{"compound": "Cu2VO3(AsO4)", "space_group": "Cc, #9", "system": "(11-1) slab", "method": "r2SCAN+U+rVV10", "remark": "perhaps lowered by a distortion", "surface energy [J m⁻²]": 0.71}
{"compound": "HfGa2(116) surface", "space_group": "I41/amd, #141", "system": "slab: large", "method": "RPBE", "DFT-RPBE adsorption energy E_ads of N [eV]": -1.20}
{"compound": "Zr4CoCu", "space_group": "P4/mcc, #124", "method": "DFT (LDA)", "enthalpy of formation [eV/atom]": -0.23}
{"compound": "orthorhombic Ca2Ge", "method": "the study of doping limits (r2SCAN, against HSE06's band edges)", "n-type doping limit below the CBM [eV]": -0.568, "lowest Fermi level attainable by p-type doping, referenced to the VBM [eV]": -0.70}
{"compound": "Zr6Rh7Al16", "space_group": "Fm-3m", "system": "(210) surface", "method": "DFT-r2SCAN", "surface energy [J m⁻²]": 2.03}
{"compound": "Mg2Be17", "space_group": "R-3m, #166", "method": "r2SCAN+rVV10", "atomic volume [Å³/atom]": 9.3}
{"compound": "Sc5Se4", "space_group": "I4/m, #87", "method": "DFT-r2SCAN", "bulk modulus B_0 [GPa]": 63}
{"compound": "2H delafossite CuAlO2", "method": "DFT-r2SCAN", "ε_∞ (r2SCAN)": 5.25, "lab value": "CuAlO2 (R-3m): electronic permittivity = 5.1 (single crystal, in the basal plane, fit to refractive-index dispersion from interference fringes)"}
{"compound": "Bi5Ir2O12", "space_group": "C2/m, #12", "method": "r2SCAN, harmonic", "r2SCAN frequency of the lowest optical mode at Γ (negative values denote imaginary frequencies) [cm-1]": -56, "r2SCAN maximum zone-center phonon frequency without the nonanalytic correction [cm-1]": 623, "lowest wavenumber of the cell-doubling phonons calculated with r2SCAN (negative if imaginary) [cm-1]": -73, "max. imag. phonon freq. (r2SCAN, listed as negative, 0 if none) [cm-1]": -73, "highest r2SCAN phonon frequency [cm-1]": 623}
{"compound": "beta-V2N", "space_group": "P-31m", "method": "DFT-PBEsol", "net magnetization [Bohr magnetons per atom]": 0.00}
{"compound": "In3GaSb4", "space_group": "P-43m, #215", "method": "r2SCAN+rVV10", "shear modulus G [GPa]": 25, "elastic modulus [GPa]": 63}
{"compound": "C15 HfFe2(311) surface", "method": "DFT-r2SCAN", "surface energy [J m⁻²]": 2.61}
{"compound": "Hf3ZrO8", "space_group": "P-1", "system": "neutral O vacancy, O-rich", "method": "DFT-r2SCAN", "formation energy [eV]": 6.68}
{"compound": "CaAl2O4", "space_group": "Pna21, #33", "method": "r2SCAN+U, scaled to measurement", "photoluminescence (PL) emission energy of divalent manganese from r2SCAN with a Hubbard U correction [eV]": 2.21}
{"compound": "BaAl5(21-32) surface", "space_group": "P6/mmm, #191", "method": "DFT-PBEsol", "surface energy [J m⁻²]": 0.89}
{"compound": "AlV3O9", "space_group": "C2/c", "method": "r2SCAN+rVV10", "net magnetization [Bohr magnetons per atom]": 0.00}
{"compound": "TlCu7In8S16", "space_group": "I-4, #82", "system": "element: Tl", "method": "a learned potential, harmonic, on a structure that the potential relaxed and DFT didn't", "lowest Γ-point optical phonon frequency from a machine-learned potential (negative if imaginary) [cm-1]": -35, "maximum phonon frequency at Γ from a machine-learned interatomic potential (no NAC) [cm-1]": 357, "lowest vibrational wavenumber among modes that double the unit cell (machine-learned force field, negative when imaginary) [cm-1]": -36, "imaginary soft-mode frequency from an ML potential (most negative value, 0 if none) [cm-1]": -36, "phonon ω_max (MLIP) [cm-1]": 359}
{"compound": "Cr4Sn3Ge(PO4)8", "space_group": "Cm, #8", "method": "r2SCAN+U", "ρ_calc [g/cm^3]": 4.01, "signed distance to the hull of all other phases (positive above) [meV atom⁻¹]": 104}
{"compound": "AgAlSnTe4", "space_group": "I-4, #82", "method": "G0W0 from r2SCAN", "one-shot GW band gap [eV]": 1.41}
{"compound": "SiSe", "space_group": "Cmc21, #36", "method": "DFT-HSE06", "calculated lowest direct bandgap [eV]": 0.99, "calculated band gap with SOC [eV]": 0.90}
{"compound": "L10 PtCd(100) surface", "method": "DFT-r2SCAN", "surface energy [J m⁻²]": 1.31}
{"compound": "NaCrSi2O6", "space_group": "C2/c, #15", "method": "r2SCAN+U", "remark": "the magnetic order is undecided", "μ_0M [T]": 0.33, "FM stabilisation energy against the most favourable competing order [meV per magnetic atom]": 0.0}
{"compound": "Fe4CoAl2", "space_group": "R-3m", "system": "(10-17) surface", "method": "DFT-r2SCAN", "WF [eV]": 4.71}
{"compound": "HfTaC2", "space_group": "R-3m, #166", "method": "DFT-r2SCAN", "ρ_calc [g/cm^3]": 13.58, "signed distance to the hull of all other phases (positive above) [meV atom⁻¹]": -14, "cohesive energy [eV/atom]": 8.32, "D(E_F) [per eV per atom]": 0.27, "lab value": "Ta0.5Hf0.5C (alloy, rock salt, Fm-3m): density = 13.6 g/cm³ (X-ray diffraction)"}